## AgTlSnClF5 (P1)
r2SCAN results
formation energy: -2.06 eV atom⁻¹

## monoclinic gallium(III) sulfide (Cc)
AK13 results
computed bandgap energy: 3.05 eV
observed: band gap 3.05 eV (monoclinic, single crystal, 300 K, thermoreflectance)